First-principles data

When CdMg₃O₄ (P4/nmm) (fixed Mg₃ZnO₄ cell) is calculated with DFT-HSE06, the computed band gap E_g is 3.24 eV. When Cu₂Te₃Zr (C2/m) (at a pressure of 6 GPa) is calculated with DFT-r2SCAN, the DOS near E_F (about ±0.4 eV) is 0.117 states/eV per atom. When half-Heusler RuTeZr is calculated with PET-OMat-S (machine-learned potential) (remark: without LO-TO splitting), the ω_max(Γ) is 204 cm^-1. When PtRh₂Zn (Cmmm) is calculated with HSE12, the V/N is 13.9 Å^3/atom. When MgNiPt₂ (Cmmm) (+4.5% [010]/[100] shear strain) is calculated with AM05, the DOS near E_F (about ±0.2 eV) is 0.986 states/eV per atom, the ⟨v_F⟩ is 3.555 10⁵ m/s, the max. atomic spin moment m_s is 0.000 μ_B, the strain energy E_s is 9.913 meV per atom and the τ is 5.126 GPa. We ran PBEsol+DMFT on arsenopyrite-type AsFeTe and found that its highest long-lived on-site d-electron moment in the paramagnetic (PM) phase is 0.000 μ_B and its largest instantaneous d-electron local moment is 1.603 μ_B. When Hf2SnS4Se2 (P-3m1) is calculated with r²SCAN+D3(BJ)-ATM, the m_e* is 0.50 m_0. When AgBa₂IO₂ (R3̄m) is calculated with optPBE-vdW, the V/N is 29.3 Å^3/atom. When O₈Si₃Sn (P4̄) is calculated with rigid-ion Morse (force field) (remark: doubtful), the V/N is 19.6 Å^3/atom. In experiments on SnO2 (phase not stated), the band gap is 3.6 eV (bulk, approximate). We ran HISS on pyrite-type tin dioxide (Pa3̄) and found that its computed band gap E_g is 4.09 eV. We ran DFT-r2SCAN on Al₅Rh₃ (P4mm) (fixed Ag₃Al₅ cell) and found that its DOS near E_F (about ±0.2 eV) is 0.427 states/eV per atom. When O₆PbRaS (P312) is calculated with DFT-HSE06, the length of lattice vector a is 5.197 Å, the cell parameter along the c axis is 5.785 Å, the crystal density is 6.888 g/cm³ and the average distance from each atom to its closest neighbor is 1.852 Å. We ran DFT-PBEsol on FO₄TaZr (P222₁) and found that its modulus of rigidity (Hill average) is 70.12 GPa, its isotropic Young's modulus in the Voigt–Reuss–Hill (VRH) scheme is 184.3 GPa, its highest phonon frequency at q = 0 for the cell used in the calculation is 904.1 cm^-1, its Poisson's ratio from the Hill-averaged bulk and shear moduli is 0.314, its longitudinal wave velocity of the polycrystalline aggregate is 6.355 km/s and its v_t (polycrystal) is 3.308 km/s. When Pd₅Si (R32) is calculated with SCAN+rVV10, the ΔE_f is -0.28 eV atom⁻¹. When Hf3NbN4 (I4/mmm) is calculated with PET-OMAD-S (machine-learned potential) (remark: without LO-TO splitting), the ω_max(Γ) is 557 cm^-1. When S₂Sc₃ (R3̄m) (+2.25% [112̄0]/[0001] shear strain) is calculated with HSE12, the computed band gap E_g is 0.00 eV. We ran TPSS on Si₁₁Sn (P4̄m2) and found that its harmonic mean of the directional hole effective masses is 0.232 m_0. When Ag₇CuS₄ (Cm) is calculated with rVV10, the Ag–neighbour distance averaged over the 6 closest atoms is 2.769 Å. We ran DFT-r2SCAN on Cd₅S₂SeTe₂ (R3m) and found that its computed band gap E_g is 0.43 eV. When Ba3Ca3Bi2SbH3 (R32) (at 4 GPa) is calculated with DFT-HSE06, the computed band gap E_g is 1.01 eV. When MoNiO₃ (R3̄) ((0001) biaxial strain, ε = +2%) is calculated with v2-sregTM, the computed band gap E_g is 0.00 eV. When As₂B₄NP (P4̄m2) is calculated with DFT (LDA), the computed lowest direct bandgap is 0.532 eV. When AlGaLa (P6₃/mmc) is calculated with DFT-r2SCAN, the elastic stiffness c33 is 104.5 GPa, the elastic stiffness c44 is 54.72 GPa, the Poisson's ratio from the Hill-averaged bulk and shear moduli is 0.188, the longitudinal wave velocity of the polycrystalline aggregate is 5.187 km/s, the v_t (polycrystal) is 3.216 km/s and the Θ_D (elastic) is 362.3 K. When Al₅CoTa₂ (Cmmm) is calculated with PET-OMat-S (machine-learned potential) (remark: not the ground state), the V/N is 15.5 Å^3/atom. We ran DFT-PBEsol on SrMgC2O6 (R-3) and found that its ΔE_f is -2.25 eV atom⁻¹. Experiment gives AgBiS2 (alloy, Fm-3m) a band gap of 0.79 eV (photothermal deflection spectroscopy). We ran DFT-HSE06 on silver bismuth sulfide (P4̄m2) and found that its computed band gap E_g is 0.52 eV. When V2Pd (Fd-3m) is calculated with HSE12+SOC (remark: doubtful: it includes the strain energy of another functional's geometry), the ΔE relative to P4/nmm is 109.2 meV per atom. We ran PBEsol+SOC on Fe₂NiV (R3̄m) and found that its DOS near E_F (about ±0.2 eV) is 1.232 states/eV per atom, its max. atomic spin moment m_s is 2.140 μ_B and its largest absolute orbital contribution to an atom's magnetic moment is 0.080 μ_B. When LiOSeY (R3m) is calculated with DFT-PBEsol, the ΔE_f is -2.25 eV atom⁻¹. When Al₃In₂N₅ (I4̄m2) is calculated with DFT-HSE06, the V/N is 12.2 Å^3/atom. Measurements on Ge (Fd-3m) find a volume of 22.63 Å³/atom (298 K, diffraction). When germanium (Cmcm) is calculated with PET-OMAD-S (machine-learned potential), the V/N is 24.7 Å^3/atom. Experiment gives GeS2 (P21/c) a formation enthalpy of -125 kJ/mol, or -0.431 eV per atom (at 298 K, by fluorine bomb calorimetry). We ran DFT-HSE06 on germanium disulfide (I4̄2d) (remark: doubtful: it includes the strain energy of another functional's geometry) and found that its ΔE_f is -0.37 eV atom⁻¹.